Relaxed structures from a DFT study of interstitial Cl in La2O3 (P-3m1)

They can include metastable forms and reference structures, such as a clean host or a free molecule. Learned potentials proposed many of the starting structures, and made any amorphous part.

A periodic cell (ClLa48O72, atomic moments summing to 0.9 μB), relaxed in r2SCAN:
121
Lattice="-11.8058 -6.8161 0 0 -13.6322 0 -7.8705 0 12.2532" pbc="T T T"
O -9.848 -17.096 0.001
O -11.786 -13.647 0.01
O -7.926 -13.633 0.02
O -1.94 -10.263 0.019
O -9.843 -10.204 0.025
O -5.953 -10.18 0.001
O -7.904 -6.826 0.01
O -4.699 -13.207 0.243
La -9.834 -14.744 1.533
La -11.798 -11.346 1.52
La -5.87 -7.971 1.502
La -1.971 -7.93 1.511
La -7.907 -4.575 1.517
La -3.955 -4.551 1.505
La -11.835 -18.064 1.633
La -5.951 -14.75 1.592
La -7.853 -11.381 1.567
La -3.939 -11.381 1.585
La -9.7 -8.031 1.636
La -1.99 -1.26 1.71
O -5.91 -5.689 2.14
O -7.913 -15.936 2.193
O -11.801 -15.848 2.216
O -9.835 -12.496 2.207
O -7.798 -9.132 2.24
O -3.92 -9.082 2.169
O -9.885 -5.706 2.207
O -1.968 -5.676 2.166
O -3.992 -2.296 2.239
O -1.945 -12.54 2.256
O -11.735 -9.086 2.255
O -5.982 -12.462 2.377
O -13.777 -14.766 3.948
O -5.88 -7.954 3.941
O -3.934 -4.567 3.938
O -11.818 -18.129 4.008
O -9.825 -14.767 4.014
O -5.93 -14.791 4.047
O -11.813 -11.358 3.991
O -3.921 -11.36 4.024
O -9.774 -7.97 4.015
O -7.876 -4.579 3.959
O -7.912 -11.353 4.063
O -13.783 -8 4.113
La -7.881 -15.953 4.638
La -13.783 -12.503 4.619
La -3.926 -9.073 4.628
La -9.856 -5.687 4.638
La -5.886 -5.703 4.604
La -13.772 -19.325 4.668
La -11.821 -15.862 4.673
La -9.858 -12.491 4.651
La -5.914 -12.492 4.698
La -11.76 -9.096 4.684
La -7.813 -9.094 4.692
La -3.971 -2.322 4.685
O -13.779 -17.028 6.144
O -11.855 -13.647 6.096
O -5.888 -10.175 6.134
O -11.761 -6.806 6.112
O -7.831 -6.838 6.148
O -3.948 -6.841 6.098
O -9.821 -3.466 6.112
O -5.845 -3.497 6.088
O -7.852 -13.634 6.186
O -13.789 -10.268 6.155
O -9.866 -10.189 6.153
O -15.725 -6.812 6.162
La -15.668 -18.146 7.59
La -13.749 -14.766 7.631
La -9.778 -14.802 7.55
La -15.774 -11.365 7.62
La -7.873 -11.377 7.612
La -11.871 -11.346 7.583
La -13.787 -7.952 7.63
La -5.876 -7.989 7.65
La -11.759 -4.565 7.625
La -7.844 -4.65 7.575
La -5.888 -1.117 7.606
La -9.832 -7.989 7.653
O -11.778 -15.922 8.241
O -9.883 -12.48 8.19
O -5.842 -12.453 8.239
O -7.786 -2.384 8.172
O -15.706 -15.897 8.311
O -13.819 -12.497 8.251
O -15.745 -9.078 8.277
O -11.824 -9.075 8.287
O -7.861 -9.12 8.307
O -13.732 -5.686 8.28
O -9.824 -5.729 8.293
O -5.884 -5.742 8.302
O -9.676 -14.828 9.833
O -15.651 -18.147 10.047
O -7.85 -11.422 10.037
O -11.865 -11.338 10.014
O -17.735 -7.922 10.03
O -7.853 -4.645 10.023
O -17.688 -14.824 10.108
O -13.726 -14.759 10.063
O -15.832 -11.317 10.066
O -9.834 -8.009 10.108
O -13.786 -7.942 10.088
O -11.757 -4.568 10.074
La -17.573 -19.243 10.623
La -9.929 -12.467 10.577
La -7.848 -2.428 10.579
La -11.737 -15.905 10.683
La -13.869 -12.446 10.7
La -15.772 -9.068 10.743
La -11.833 -9.095 10.742
La -7.852 -9.147 10.749
La -13.715 -5.671 10.737
La -15.666 -15.887 10.754
La -17.707 -12.559 10.752
La -9.818 -5.729 10.751
O -10.804 -14.15 11.981
Cl -19.637 -6.844 12.247
O -11.798 -6.824 12.247
O -9.742 -3.505 12.25
O -13.756 -3.414 12.236

A periodic cell (ClLa24O36, atomic moments summing to 0.9 μB), relaxed in r2SCAN:
61
Lattice="7.8705 0 -6.1266 -3.9353 6.8161 -6.1266 3.9353 6.8161 6.1266" pbc="T T T"
O 1.944 5.688 -8.42
O 5.867 5.687 -8.295
O 3.872 9.037 -8.322
La 3.865 4.531 -7.674
La 1.926 7.878 -7.678
La 5.825 7.952 -7.661
O 1.925 3.851 -6.251
O 3.861 6.785 -6.153
O 5.845 10.185 -6.182
O 5.809 3.375 -6.091
O -0.043 6.771 -6.147
La 3.913 2.205 -4.674
La 5.795 5.614 -4.7
La 1.911 5.697 -4.68
La 7.919 9.044 -4.689
La -0.078 9.148 -4.688
La 3.902 9.062 -4.688
La 5.886 12.433 -4.683
La 7.779 2.232 -4.639
La -1.997 5.654 -4.612
O 5.901 7.914 -4.136
O 1.878 8.019 -4.051
O 5.86 1.103 -4.003
O 3.866 4.452 -4.013
O 7.724 4.478 -3.963
O -2.031 7.931 -4.029
O 3.916 11.291 -3.961
O 7.882 11.298 -4.014
O -0.057 4.537 -3.929
O -0.125 9.112 -2.255
O 3.901 2.167 -2.18
O 9.775 5.597 -2.21
O 1.932 5.68 -2.249
O 5.797 5.65 -2.248
O 3.905 9.007 -2.242
O 7.873 9.057 -2.216
O -0.038 2.294 -2.082
O 1.953 12.412 -2.113
La 3.867 4.378 -1.666
La 5.924 7.923 -1.725
La 1.805 8.007 -1.679
La 7.779 4.512 -1.487
La -0.018 4.574 -1.503
La 9.814 7.888 -1.512
La 3.962 11.304 -1.512
La -0.057 11.358 -1.528
La 1.915 1.05 -1.357
O 8.116 6.565 -0.075
Cl 3.716 6.694 -0.07
O 0.006 6.786 -0.055
O 11.764 6.759 -0.053
O 1.94 3.417 0.015
O 5.865 3.447 -0.028
O 1.937 10.094 -0.008
O 5.902 8.063 0.535
La 1.786 5.571 1.597
La 5.961 5.635 1.58
La 3.923 9.134 1.61
O 3.917 4.577 2.159
O 1.989 7.893 2.191
O 5.813 7.857 2.508

A periodic cell (ClLa24O36, charge -1), relaxed in r2SCAN:
61
Lattice="7.8705 0 -6.1266 -3.9353 6.8161 -6.1266 3.9353 6.8161 6.1266" pbc="T T T"
Cl 3.28 6.816 -9.221
O 5.92 5.735 -8.382
O 3.755 9.26 -8.274
La 3.969 4.526 -7.68
La 5.775 8.027 -7.675
La 1.93 8.054 -7.181
O 1.917 5.627 -7.088
O 5.87 3.784 -6.291
O 5.824 10.169 -6.151
O -0.283 7.051 -6.025
O 4.177 7.08 -6.026
O 5.807 1.188 -5.198
La 5.867 12.389 -5.104
La 3.826 2.237 -4.694
La 7.815 2.342 -4.658
La 1.929 5.662 -4.661
La 5.845 5.735 -4.705
La -2.044 5.759 -4.629
La 7.886 9.016 -4.648
La -0.096 9.123 -4.569
La 4.026 9.124 -4.558
O 3.852 4.506 -4.053
O -0.028 4.555 -4.056
O 1.96 7.97 -4.11
O 7.82 11.201 -4.102
O 7.864 4.601 -4.028
O 5.94 7.989 -3.896
O -2.058 8.103 -3.935
O 4.171 11.458 -3.852
O 4.108 2.178 -2.262
O 5.769 5.646 -2.303
O 1.959 5.697 -2.186
O -0.014 9.069 -2.166
O 3.902 9.066 -2.191
O 2.041 12.424 -2.199
O -0.002 2.32 -2.137
O 7.888 9.069 -2.107
O 9.829 5.704 -2.017
La 3.892 4.512 -1.577
La 7.745 4.616 -1.609
La 1.986 1.099 -1.5
La -0.047 4.612 -1.543
La 1.944 7.944 -1.536
La 5.868 7.888 -1.491
La 9.872 8.012 -1.497
La 0.077 11.358 -1.53
La 3.914 11.297 -1.42
O 0.254 13.492 -0.156
O 7.53 6.582 -0.059
O 2.003 10.177 -0.089
O 2.003 3.427 -0.009
O 5.836 3.502 0.036
O 0.014 6.827 -0.027
O 3.906 6.758 -0.014
O 5.841 9.834 0.086
La 5.931 5.636 1.528
La 1.982 5.691 1.496
La 3.95 9.06 1.518
O 1.983 7.922 2.147
O 3.9 4.578 2.228
O 5.871 7.887 2.241

A periodic cell (ClLa24O36, charge +2, net moment 1 μB), relaxed in HSE06 with forces of up to 0.12 eV/Å left:
61
Lattice="7.8705 0 -6.1266 -3.9353 6.8161 -6.1266 3.9353 6.8161 6.1266" pbc="T T T"
O 4.006 9.103 -8.262
O 6.039 5.589 -8.216
O 1.996 5.605 -8.136
La 4.021 4.508 -7.551
La 2.059 7.923 -7.604
La 5.926 7.857 -7.625
O -0.022 6.832 -6.162
O 4.01 6.81 -6.162
O 5.974 3.299 -6.129
O 2.099 3.351 -6.072
O 6.002 10.299 -6.126
La 7.91 9.133 -4.684
La 4.11 2.389 -4.551
La 2.088 5.678 -4.606
La 6.005 5.789 -4.6
La -0.045 8.983 -4.643
La 3.896 9.145 -4.639
La 7.91 2.356 -4.522
La -1.796 5.566 -4.482
La 5.961 12.336 -4.335
O 0.163 4.512 -3.956
O 1.992 7.938 -4.003
O 5.89 8.049 -4.015
O 5.979 1.046 -3.88
O 4.071 4.619 -3.936
O 7.916 4.567 -3.946
O -1.987 7.861 -3.924
O 3.91 11.409 -3.908
O 7.976 11.364 -3.845
O 0.16 2.252 -2.267
O 9.898 5.758 -2.267
O 6.045 5.79 -2.156
O 0.004 8.977 -2.205
O 3.89 9.145 -2.176
O 7.896 9.069 -2.226
O 1.886 12.506 -2.18
O 4.099 2.365 -2.149
O 2.082 5.686 -2.139
La 9.932 8.116 -1.776
La 2.179 1.199 -1.613
La 7.95 4.503 -1.551
La 5.85 8.09 -1.624
La -0.035 11.204 -1.612
La 0.17 4.487 -1.488
La 4.1 4.626 -1.489
La 1.983 7.943 -1.525
La 3.832 11.408 -1.457
O 8.646 6.606 -0.155
O 1.949 3.329 -0.004
O 6.026 3.48 -0.003
O 4.042 6.813 0.024
O 1.945 10.312 -0.049
Cl 0.028 13.601 -0.003
O 0.055 6.821 0.051
O 7.446 7.042 0.147
La 2 5.723 1.481
La 4.149 9.062 1.45
La 5.802 5.615 1.588
O 2.062 8.043 2.022
O 3.889 4.429 2.124
O 6.1 7.945 2.16

A periodic cell (ClLa24O36, charge +1, net moment 2 μB), relaxed in HSE06 with forces of up to 0.10 eV/Å left:
61
Lattice="7.8705 0 -6.1266 -3.9353 6.8161 -6.1266 3.9353 6.8161 6.1266" pbc="T T T"
O 6.021 5.629 -8.196
O 3.994 9.143 -8.241
O 1.977 5.667 -8.12
La 3.993 4.556 -7.567
La 5.949 7.935 -7.594
La 2.062 7.965 -7.592
O 5.952 3.32 -6.138
O 2.009 3.381 -6.087
Cl -3.792 6.836 -6.101
O -0.04 6.831 -6.102
O 4.013 6.84 -6.139
O 6.103 10.072 -6.143
La 4.045 2.307 -4.606
La 2.047 5.663 -4.628
La 5.956 5.761 -4.613
La -0.014 9.031 -4.645
La 3.945 9.105 -4.616
La 7.898 9.137 -4.646
La 7.923 2.395 -4.486
La -1.798 5.619 -4.453
La 5.933 12.418 -4.386
O 4.013 4.576 -3.987
O 2.004 7.936 -4.023
O 5.91 7.999 -3.968
O 5.996 1.104 -3.885
O 0.123 4.508 -3.916
O 7.901 4.61 -3.948
O -1.966 7.927 -3.895
O 3.932 11.373 -3.918
O 7.953 11.412 -3.858
O 9.925 5.719 -2.34
O 0.099 2.247 -2.201
O 4.072 2.331 -2.172
O 2.047 5.679 -2.167
O 5.937 5.74 -2.203
O 0.054 9.018 -2.235
O 3.899 9.127 -2.177
O 7.867 9.135 -2.204
O 1.93 12.506 -2.186
La 2.153 1.198 -1.606
La 5.876 8.039 -1.553
La 9.841 8.114 -1.645
La 0.012 11.21 -1.588
La 0.123 4.49 -1.474
La 4.03 4.59 -1.524
La 7.845 4.575 -1.499
La 1.998 7.931 -1.543
La 3.868 11.38 -1.455
O 9.28 6.129 -0.418
O 1.98 3.393 -0.011
O 5.989 3.482 -0.035
O 0.094 6.842 0.025
O 3.957 6.82 0.028
O 1.971 10.298 -0.029
O 7.441 7.053 0.087
La 2.001 5.747 1.425
La 4.05 9.068 1.494
La 5.863 5.66 1.553
O 3.909 4.482 2.138
O 2.02 8.021 2.109
O 6.009 7.971 2.186

A periodic cell (ClLa24O36, charge +1), relaxed in HSE06 with forces of up to 0.11 eV/Å left:
61
Lattice="7.8705 0 -6.1266 -3.9353 6.8161 -6.1266 3.9353 6.8161 6.1266" pbc="T T T"
O 4.029 9.087 -8.291
O 6 5.602 -8.245
O 1.972 5.651 -8.187
La 3.974 4.545 -7.593
La 5.943 7.875 -7.628
La 2.079 7.95 -7.613
O 3.998 6.811 -6.163
O 5.996 10.248 -6.156
O 2.077 3.416 -6.077
O 5.961 3.371 -6.093
O 0.017 6.819 -6.12
O 2.101 10.211 -6.142
La 0.005 8.973 -4.655
La 7.885 9.149 -4.678
La 4.082 2.371 -4.562
La 2.072 5.662 -4.589
La 5.999 5.756 -4.606
La 3.928 9.108 -4.61
La 7.925 2.371 -4.53
La -1.81 5.576 -4.496
La 5.882 12.421 -4.43
O 7.94 4.585 -3.959
O 2.019 7.923 -3.966
O 5.919 8.012 -3.989
O 5.998 1.099 -3.902
O 0.137 4.519 -3.925
O 4.054 4.631 -3.913
O -1.96 7.874 -3.941
O 3.913 11.356 -3.899
O 7.919 11.397 -3.901
O 9.996 5.708 -2.326
O 0.096 2.255 -2.218
O 0.033 8.979 -2.212
O 7.884 9.115 -2.229
O 1.937 12.519 -2.177
O 4.084 2.341 -2.147
O 2.069 5.669 -2.111
O 6.032 5.749 -2.149
O 3.939 9.108 -2.128
La 9.868 8.064 -1.751
La 2.148 1.221 -1.597
La 7.988 4.521 -1.557
La 0.016 11.208 -1.644
La 0.12 4.496 -1.47
La 4.093 4.601 -1.485
La 2.007 7.925 -1.512
La 5.909 8.024 -1.55
La 3.886 11.384 -1.455
O 8.592 6.544 -0.328
O 1.965 3.337 -0.008
O 0.033 6.809 0.004
O 4.026 6.802 0.04
O 1.973 10.309 -0.027
Cl 0.032 13.609 -0.016
O 7.458 7.109 0.347
La 2.041 5.705 1.459
La 4.084 9.083 1.479
La 5.856 5.663 1.577
O 2.019 8.022 2.03
O 3.947 4.417 2.09
O 5.998 8.012 2.216

A periodic cell (ClLa24O36, net moment 1 μB), relaxed in HSE06:
61
Lattice="7.8705 0 -6.1266 -3.9353 6.8161 -6.1266 3.9353 6.8161 6.1266" pbc="T T T"
O 5.649 5.662 -8.51
O 1.948 5.742 -8.355
O 3.832 9.043 -8.373
La 3.833 4.413 -7.794
La 1.779 8.045 -7.755
La 5.887 8.013 -7.821
O 6.798 6.459 -6.318
O 5.733 3.444 -6.11
O 1.93 3.49 -6.06
O 0.035 6.838 -6.145
Cl 3.827 6.803 -6.124
O 1.938 10.138 -6.091
O 5.722 10.077 -6.139
O 7.789 0.018 -6.039
La -2.125 5.655 -4.673
La 7.83 2.28 -4.638
La 3.789 2.356 -4.626
La 7.768 8.939 -4.585
La 0.047 9.103 -4.635
La 5.828 12.562 -4.627
La 1.749 5.641 -4.473
La 3.937 9.217 -4.481
La 5.841 5.537 -4.401
O -1.981 7.985 -4.081
O 7.717 11.246 -4.084
O 5.78 1.208 -4.023
O -0.169 4.527 -3.907
O 7.867 4.525 -3.88
O 3.772 4.589 -3.85
O 2.003 7.952 -3.934
O 3.877 11.447 -3.903
O 5.793 7.862 -3.831
O 3.797 2.332 -2.177
O 7.78 9.001 -2.15
O 0.001 9.092 -2.194
O 1.796 5.691 -2.124
O 3.981 9.198 -2.105
O 1.917 12.552 -2.078
O -0.065 2.317 -2.011
O 5.84 5.594 -2.004
O 9.813 5.625 -2.016
La 1.88 1.19 -1.459
La -0.21 4.614 -1.472
La 2.024 8.016 -1.514
La 0.005 11.326 -1.467
La 7.825 4.463 -1.432
La 3.76 4.582 -1.427
La 5.834 7.885 -1.438
La 9.777 7.937 -1.41
La 3.921 11.445 -1.449
O 3.933 6.831 0.032
O 1.956 10.246 -0.01
O 1.997 3.465 0.066
O 7.761 6.823 0.068
O 0.793 7.155 0.268
La 5.861 5.749 1.564
La 3.812 9.092 1.6
La 1.987 5.662 1.653
O 3.976 4.542 2.241
O 5.792 7.993 2.224
O 1.988 7.966 2.411

A periodic cell (ClLa24O36, charge -1), relaxed in HSE06:
61
Lattice="7.8705 0 -6.1266 -3.9353 6.8161 -6.1266 3.9353 6.8161 6.1266" pbc="T T T"
O 3.951 9.243 -8.399
O 5.864 5.673 -8.184
O 1.972 5.687 -8.039
La 2.077 8.045 -7.705
La 3.954 4.477 -7.578
La 5.837 8.023 -7.582
O 6.233 3.232 -6.27
O -0.031 6.941 -6.1
O 3.878 7.273 -6.14
O 2.05 10.262 -6.052
O 5.847 10.307 -6.108
O 7.839 13.594 -6.101
O 7.52 7.12 -5.996
O 4.018 4.624 -5.163
La 1.869 5.788 -5.079
La 7.926 2.302 -4.665
La 4.014 2.309 -4.605
La -2.07 5.705 -4.587
La 5.914 5.822 -4.649
La 7.814 9.099 -4.561
La 5.886 12.485 -4.598
La -0.048 8.997 -4.518
La 3.853 9.096 -4.548
O -0.137 4.656 -4.089
O 5.936 1.116 -3.985
O 7.866 4.648 -4.043
O -1.99 7.899 -3.857
O 7.807 11.37 -3.915
O 1.909 7.712 -3.817
O 5.829 8.034 -3.834
O 3.976 11.374 -3.837
Cl 2.277 4.007 -3.061
O 0.042 2.228 -2.218
O 5.726 5.591 -2.231
O 9.837 5.691 -2.165
O -0.041 9.136 -2.165
O 4.156 2.368 -2.126
O 3.801 9.058 -2.142
O 7.899 9.058 -2.09
O 1.949 12.533 -2.125
La 2.101 1.221 -1.514
La -0.052 4.513 -1.523
La 7.853 4.619 -1.55
La 5.836 7.963 -1.457
La 9.915 7.962 -1.516
La 3.869 11.291 -1.485
La -0.009 11.395 -1.507
La 1.87 8.018 -1.39
La 4.031 4.55 -1.02
O 1.907 5.763 -0.912
O 5.641 10.061 -0.116
O 1.839 10.234 -0.081
O 7.87 6.749 0.037
O 2.075 3.059 0.137
O 4.288 6.918 0.151
La 1.969 5.734 1.503
La 4.047 9.11 1.546
La 5.975 5.748 1.604
O 3.943 4.551 2.066
O 1.983 7.987 2.097
O 6.078 7.969 2.228

A periodic cell (ClLa24O36, net moment 1 μB), relaxed in HSE06:
61
Lattice="7.8705 0 -6.1266 -3.9353 6.8161 -6.1266 3.9353 6.8161 6.1266" pbc="T T T"
O 3.96 9.221 -8.399
O 5.819 5.691 -8.196
O 1.969 5.687 -8.093
La 2.066 8.039 -7.715
La 3.922 4.483 -7.571
La 5.814 8.026 -7.603
O 6.185 3.247 -6.248
O 3.867 7.255 -6.169
O -0.014 6.953 -6.092
O 2.051 10.269 -6.087
O 5.834 10.273 -6.108
O 7.852 13.604 -6.089
O 7.698 6.967 -6.043
O 3.985 4.627 -5.136
La 1.861 5.8 -5.056
La 7.924 2.298 -4.664
La 3.986 2.328 -4.591
La -2.067 5.723 -4.604
La 5.897 5.731 -4.614
La 3.906 9.095 -4.592
La 5.895 12.497 -4.596
La -0.039 8.997 -4.496
La 7.866 9.123 -4.545
O -0.154 4.631 -4.093
O 5.925 1.129 -3.995
O 7.867 4.627 -4.004
O -1.987 7.911 -3.851
O 5.905 7.969 -3.932
O 3.974 11.382 -3.867
O 7.821 11.357 -3.936
O 1.936 7.746 -3.824
Cl 2.277 4.129 -2.951
O 0.025 2.217 -2.209
O 5.722 5.563 -2.236
O 3.878 9.065 -2.198
O 4.146 2.382 -2.13
O 9.847 5.678 -2.135
O -0.037 9.128 -2.133
O 7.897 9.072 -2.12
O 1.974 12.545 -2.107
La -0.154 4.474 -1.551
La 2.096 1.242 -1.502
La 7.857 4.603 -1.53
La 5.86 7.941 -1.485
La 9.896 7.951 -1.498
La 3.901 11.297 -1.505
La 0.012 11.4 -1.495
La 1.93 8.09 -1.43
La 4.091 4.523 -0.95
O 1.598 5.87 -0.815
O 5.655 10.051 -0.117
O 1.878 10.198 -0.095
O 7.84 6.77 0.015
O 4.235 6.869 0.08
O 2.117 3.106 0.157
La 4.035 9.11 1.539
La 1.981 5.705 1.563
La 5.994 5.768 1.627
O 3.981 4.552 2.092
O 1.984 7.973 2.119
O 6.046 7.993 2.234

A periodic cell (ClLa24O36, charge +3), relaxed in HSE06 with forces of up to 0.18 eV/Å left:
61
Lattice="7.8705 0 -6.1266 -3.9353 6.8161 -6.1266 3.9353 6.8161 6.1266" pbc="T T T"
O 6.053 5.591 -8.209
O 3.988 9.107 -8.232
O 1.984 5.6 -8.143
La 4.021 4.538 -7.553
La 2.037 7.914 -7.61
La 5.916 7.858 -7.614
O 4.003 6.804 -6.17
O -0.044 6.868 -6.203
O 2.118 3.34 -6.07
O 6.029 3.289 -6.136
Cl -3.89 6.812 -6.129
O 5.99 10.312 -6.108
La 7.921 9.133 -4.673
La 4.156 2.399 -4.598
La 2.101 5.667 -4.62
La 6.034 5.788 -4.597
La -0.054 8.992 -4.623
La 3.893 9.12 -4.639
La 7.941 2.37 -4.504
La -1.8 5.576 -4.474
La 5.958 12.317 -4.346
O 0.159 4.51 -3.994
O 4.095 4.616 -3.962
O 1.979 7.932 -4.01
O 5.902 8.048 -4.021
O 5.996 1.039 -3.894
O 7.936 4.576 -3.895
O -1.983 7.867 -3.897
O 3.898 11.389 -3.923
O 7.981 11.366 -3.846
O 0.237 2.239 -2.337
O 4.102 2.365 -2.204
O 2.083 5.675 -2.167
O 0.004 8.976 -2.172
O 3.887 9.141 -2.177
O 7.905 9.087 -2.213
O 1.875 12.497 -2.187
O 6.031 5.797 -2.144
O 9.818 5.833 -2.136
La 9.968 8.191 -1.761
La 2.213 1.179 -1.636
La 5.86 8.11 -1.636
La -0.039 11.193 -1.559
La 0.185 4.48 -1.513
La 7.913 4.497 -1.502
La 4.077 4.612 -1.509
La 1.983 7.93 -1.537
La 3.818 11.407 -1.471
O 8.649 6.735 -0.076
O 1.933 10.306 -0.063
O 1.96 3.311 -0.018
O 5.976 3.49 0.016
O 0.092 6.792 0.082
O 4.006 6.792 0.052
O 7.384 6.949 0.08
La 4.151 9.061 1.404
La 1.973 5.76 1.503
La 5.76 5.544 1.58
O 2.071 8.057 2.038
O 6.183 7.863 2.05
O 3.806 4.441 2.192

A periodic cell (ClLa24O36, charge +3), relaxed in HSE06 with forces of up to 0.17 eV/Å left:
61
Lattice="7.8705 0 -6.1266 -3.9353 6.8161 -6.1266 3.9353 6.8161 6.1266" pbc="T T T"
O 6.089 5.604 -8.227
O 4.008 9.11 -8.208
O 2.006 5.467 -8.023
La 4.144 4.518 -7.573
La 5.95 7.871 -7.608
La 2.077 7.874 -7.545
O 4.026 6.784 -6.173
O -0.053 6.859 -6.184
O 2.106 3.341 -6.095
O 5.992 3.285 -6.123
Cl -3.915 6.795 -6.114
O 6 10.341 -6.078
La 7.892 9.133 -4.675
La 2.128 5.711 -4.581
La 6.013 5.763 -4.624
La -0.033 9.008 -4.647
La 3.889 9.184 -4.635
La 4.227 2.322 -4.526
La 7.944 2.345 -4.486
La -1.767 5.601 -4.499
La 5.985 12.284 -4.288
O 0.196 4.517 -4.006
O 4.075 4.558 -3.971
O 2.004 7.948 -4.009
O 5.873 8.033 -4.037
O 7.917 4.554 -3.932
O -1.972 7.882 -3.895
O 3.876 11.45 -3.91
O 6.029 0.983 -3.803
O 8.031 11.359 -3.829
O 0.128 2.255 -2.304
O 9.865 5.768 -2.258
O 4.142 2.325 -2.165
O 2.108 5.689 -2.162
O 6.023 5.76 -2.185
O 0.016 9.003 -2.187
O 7.864 9.067 -2.202
O 3.89 9.175 -2.172
O 1.832 12.565 -2.222
La 9.917 8.114 -1.771
La 5.818 8.029 -1.677
La 2.163 1.24 -1.634
La -0.069 11.23 -1.614
La 0.204 4.485 -1.508
La 7.95 4.516 -1.529
La 4.097 4.585 -1.499
La 1.984 7.944 -1.526
La 3.725 11.447 -1.491
O 1.958 10.32 -0.052
O 1.957 3.309 -0.046
O 5.987 3.49 0.028
O 8.687 6.702 -0.045
O 0.062 6.81 0.045
O 4.015 6.817 0.019
O 7.411 6.953 0.08
La 4.027 9.057 1.446
La 1.967 5.725 1.472
La 5.749 5.638 1.553
O 2.024 8.037 2.023
O 6.095 8.064 2.049
O 3.848 4.444 2.126

A periodic cell (ClLa24O36, charge +3), relaxed in DD-RSH-CAM with forces of up to 0.27 eV/Å left:
61
Lattice="7.8705 0 -6.1266 -3.9353 6.8161 -6.1266 3.9353 6.8161 6.1266" pbc="T T T"
O 6.034 5.648 -8.231
O 3.926 9.061 -8.227
O 1.964 5.614 -8.121
La 4.009 4.602 -7.556
La 1.977 7.906 -7.605
La 5.92 7.919 -7.604
O -0.037 6.896 -6.16
O 6.023 3.378 -6.143
Cl -3.862 6.842 -6.145
O 4.023 6.817 -6.13
O 6.061 10.179 -6.139
La 4.054 2.348 -4.603
La 2.061 5.693 -4.644
La 5.998 5.739 -4.579
La -0.039 9.069 -4.624
La 3.96 9.069 -4.594
La 7.929 9.126 -4.624
La 7.919 2.398 -4.47
La -1.791 5.653 -4.466
La 5.946 12.352 -4.328
O 0.12 4.516 -4.01
O 4.029 4.572 -4.02
O 1.996 7.972 -4.03
O 5.956 7.996 -3.966
O 5.968 1.052 -3.927
O -1.99 7.946 -3.912
O 3.908 11.357 -3.94
O 7.978 11.409 -3.875
O 7.965 4.594 -3.816
O 0.209 2.297 -2.261
O 4.057 2.337 -2.226
O 2.048 5.715 -2.24
O 5.911 5.722 -2.18
O 0.026 8.99 -2.217
O 3.96 9.091 -2.175
O 7.896 9.18 -2.201
O 1.93 12.476 -2.167
O 9.502 5.979 -1.791
La 9.942 8.369 -1.67
La 2.189 1.153 -1.645
La 2 7.95 -1.573
La 5.928 8.033 -1.584
La 0.171 4.555 -1.528
La 3.979 4.594 -1.543
La 0.04 11.136 -1.488
La 3.851 11.343 -1.472
La 7.68 4.406 -1.429
O 9.19 6.314 -0.459
O 7.87 6.782 -0.263
O 1.901 10.239 -0.133
O 2.016 3.527 0.011
O 5.875 3.495 -0.004
O 0.143 6.776 0.042
O 3.953 6.752 0.064
O 5.996 10.097 0.051
La 1.973 5.759 1.389
La 4.139 9.042 1.457
La 5.779 5.594 1.6
O 6.097 7.872 2.082
O 2.066 8.022 2.147
O 3.792 4.548 2.31

A periodic cell (ClLa24O36, charge +2, net moment 1 μB), relaxed in DD-RSH-CAM with forces of up to 0.35 eV/Å left:
61
Lattice="7.8705 0 -6.1266 -3.9353 6.8161 -6.1266 3.9353 6.8161 6.1266" pbc="T T T"
O 4.002 9.1 -8.265
O 6.038 5.588 -8.217
O 1.996 5.606 -8.141
La 4.022 4.503 -7.553
La 2.055 7.92 -7.604
La 5.927 7.853 -7.635
O -0.023 6.832 -6.16
O 4.012 6.811 -6.162
O 2.111 3.339 -6.065
O 5.96 3.285 -6.123
O 6.009 10.307 -6.131
La 7.911 9.13 -4.683
La 2.095 5.671 -4.597
La 6.014 5.796 -4.601
La -0.048 8.979 -4.643
La 3.89 9.151 -4.632
La 4.1 2.395 -4.543
La 7.913 2.362 -4.518
La -1.799 5.557 -4.474
La 5.963 12.343 -4.337
O 0.165 4.514 -3.955
O 1.991 7.933 -4.002
O 5.888 8.051 -4.011
O 5.975 1.051 -3.875
O 4.083 4.625 -3.928
O 7.918 4.57 -3.944
O -1.984 7.858 -3.925
O 3.913 11.412 -3.9
O 7.972 11.356 -3.841
O 0.157 2.25 -2.265
O 9.899 5.754 -2.285
O 6.055 5.795 -2.158
O 0.008 8.971 -2.212
O 7.893 9.065 -2.233
O 3.884 9.15 -2.173
O 1.889 12.504 -2.182
O 4.099 2.37 -2.143
O 2.083 5.682 -2.135
La 9.927 8.11 -1.788
La 2.181 1.198 -1.604
La 7.963 4.499 -1.554
La 5.844 8.095 -1.625
La -0.038 11.199 -1.632
La 0.166 4.484 -1.493
La 4.11 4.636 -1.491
La 1.985 7.935 -1.531
La 3.831 11.415 -1.456
O 8.616 6.617 -0.154
O 1.936 10.32 -0.056
O 1.934 3.322 0
O 6.046 3.491 -0.008
O 0.05 6.828 0.05
O 4.056 6.81 0.03
Cl 0.03 13.595 -0.005
O 7.451 7.049 0.151
La 1.997 5.726 1.475
La 4.151 9.061 1.459
La 5.805 5.617 1.595
O 2.06 8.038 2.018
O 3.887 4.43 2.108
O 6.095 7.949 2.176
